3C-SiC, uniaxial strain ε = -1.2% along [001] / GLLB-SC / average electron effective mass 0.30 m0; vs experiment: unstrained SiC (3C, F-43m): electron mass 0.32 m_e (conductivity)
SiCl3 (space group C2/m, No. 12), sheared by +2.25% between the [010] and [100] axes / MACE-MPA-0+D3(BJ) (machine-learned potential) / lowest zone-center optical phonon frequency (negative if imaginary) 32.05 cm-1
RuIr2VO8 (space group Cmm2), on the lattice of RuIr2NbO8 / PBE+U / electronic density of states near the Fermi level (within about 0.4 eV) 0.577 states/eV per atom / spin polarization around the Fermi energy 12.80 % / maximum site-projected spin moment 0.216 μ_B
ferroelectric LiTaO3 (space group R3c, No. 161), uniaxial strain ε = -0.75% along [11-20] / PET-MAD-S 1.6+D3(BJ) (machine-learned potential) / volume 10.3 A^3/atom; vs experiment: unstrained LiTaO3 (R3c): volume 10.56 Å³/atom (diffraction)
cubic SrTiO3 / MACE-MPA-0+D3(BJ) (machine-learned potential) / volume 12.0 A^3/atom; vs experiment: volume 11.91 Å³/atom (diffraction)
YAsSe2Te2 (space group P-6m2, No. 187), with the lattice vectors of YTaSe2Te2 / r²SCAN+SOC / electronic density of states near the Fermi level (within about 0.2 eV) 0.708 states/eV per atom
W2MoS6 (space group Cm), +2.4% biaxial strain in the (001) plane, other dimensions held / GFN1-xTB (tight binding) / directionally averaged hole effective mass (harmonic mean) 0.754 m0 / strain energy E_s 8.267 meV/atom / half-trace of the in-plane stress tensor (compression negative) 3.001 GPa
GaAl3N4 (space group P-4m2), -2.4% biaxial strain in the (110) plane / TASK (remark: doubtful) / directionally averaged hole effective mass (harmonic mean) 0.692 m0
purple plague (AuAl2) (space group Fm-3m), +1% uniaxial strain along [111], other dimensions held / GGA-PBEsol (remark: without LO-TO splitting) / highest-frequency Γ mode without LO–TO splitting 260 cm-1
Al3V3N8 (space group P-6, No. 174) / MACE-MPA-0 (machine-learned potential) (remark: without LO-TO splitting) / highest-frequency Γ mode without LO–TO splitting 791 cm-1
Ag2LiCl2Br (space group P3m1), +1.5% biaxial strain in the (0001) plane / GGA-PBE / computed band gap 1.78 eV
CaC2 (space group P-1), started as P-1 (form 2) / GGA-PBEsol / ε(0) 9.4
Ni3Cu3Sb2 (space group P-4m2) / r²SCAN / E_form 0.02 eV/atom
PdNi3Si4 (space group Pm, No. 6), (001)-plane biaxial strain: -1.5% / GGA-PBE / electronic density of states near the Fermi level (within about 0.2 eV) 0.279 states/eV per atom
NaCl-type SnS / GGA-PBEsol / Voigt–Reuss–Hill shear modulus 33.42 GPa / modulus of elasticity (Hill average) 84.96 GPa / Poisson's ratio (Voigt–Reuss–Hill average) 0.271 / isotropic aggregate V_P 4.484 km s⁻¹ / v_t (polycrystal) 2.513 km s⁻¹ / Debye temperature (elastic) 290.1 K; vs experiment: SnS (Pnma): shear modulus 23.1 GPa (at room temperature, from the speeds of sound, on a sintered polycrystal), Young's modulus 39.6 GPa (ultrasonic pulse echo), Poisson's ratio 0.251 (polycrystal, 97% dense, ultrasonic longitudinal and transverse speeds), longitudinal speed of sound 3715 m/s (ultrasonic pulse echo), transverse speed of sound 1701 m/s (ultrasonic pulse echo), Debye temperature 190 K (effective lattice temperature seen by Sn, high-temperature region, 119Sn Mössbauer recoil-free fraction)
Au5HBr4 (space group I4/mmm) / PET-OMAD-S+D3(BJ) (machine-learned potential) / E_form 0.07 eV/atom
cubic BaTiO3 (space group Pm-3m, No. 221), uniaxial strain ε = -1% along [111] / rigid-ion Morse (force field) / volume 12.7 A^3/atom; vs experiment: unstrained BaTiO3 (Pm-3m): volume 13.14 Å³/atom (298 K, diffraction)
Ge5S3Se7 (space group P3m1) / optB88-vdW / volume 22.9 A^3/atom
Rb2PbO3 (space group Cmcm, No. 63) / SevenNet-0 (machine-learned potential) / volume 21.4 A^3/atom; vs experiment: Rb2PbO3 (Cmc21): volume 20.34 Å³/atom (diffraction)
Cr2Cl5 (space group C2/c, No. 15) / GGA-PBE / volume 23.1 A^3/atom
AuAgPb3 (space group C2) / LDA / electronic density of states near the Fermi level (within about 0.2 eV) 0.438 states/eV per atom
Y3Si6N11 (space group P4bm, No. 100), at 6 GPa / TPSS / computed band gap 3.10 eV
Al3PAs2 (space group Imm2, No. 44) / PBE+D3 / isotropic aggregate V_P 6.405 km s⁻¹ / v_t (polycrystal) 3.637 km s⁻¹ / Debye temperature (elastic) 426.7 K
RuWCN (space group P-6m2, No. 187) / GGA-PBE / electronic density of states near the Fermi level (within about 0.2 eV) 0.659 states/eV per atom
IrWO5 (space group Amm2, No. 38) / LDA (remark: doubtful: it includes the strain energy of another functional's geometry) / E_form -1.73 eV/atom
In4GaSb3P2 (space group Imm2) / SCAN (remark: doubtful: it includes the strain energy of another functional's geometry) / E_form -0.21 eV/atom
KH2PO3S (space group Cm, No. 8), (010)-plane biaxial strain: -0.5% / PET-MAD-S 1.6 (machine-learned potential) / volume 14.2 A^3/atom; vs experiment: unstrained KH2PO3S (Cm): volume 14.40 Å³/atom (293 K, diffraction)
zinc-blende SiGe, sheared by +2.25% between the [110] and [001] axes / Tersoff (force field) / lowest zone-center optical phonon frequency (negative if imaginary) 440.3 cm-1
PbFCl-type SrFCl, (001)-plane biaxial strain: +1.2% / GGA-PBEsol / lowest zone-center optical phonon frequency (negative if imaginary) 104.5 cm-1 / mean high-frequency relative permittivity 2.977 / orientationally averaged refractive index in the long-wavelength limit 1.725 / optical birefringence (extraordinary minus ordinary) -0.016; vs experiment: unstrained SrFCl (P4/nmm): electronic permittivity 2.645 (along c), refractive index 1.627 (at 589 nm, least principal value)
Tl (space group P6_3/mmc, No. 194), (0001)-plane biaxial strain: +1% / PET-OMAD-S (machine-learned potential) / lowest zone-center optical phonon frequency (negative if imaginary) 27.22 cm-1
NaLaVO4 (space group I4mm), +1.8% shear strain between [001] and [100] / vdW-DF-C09 / electronic density of states near the Fermi level (within about 0.2 eV) 0.494 states/eV per atom / spin polarization around the Fermi energy 86.34 % / maximum site-projected spin moment 0.662 μ_B
CuCl (space group P63mc), on the lattice of CuBr / PBE+D4 / bulk modulus 20 GPa; vs experiment: CuCl (F-43m): bulk modulus 38.1 GPa (powder, high-pressure neutron diffraction)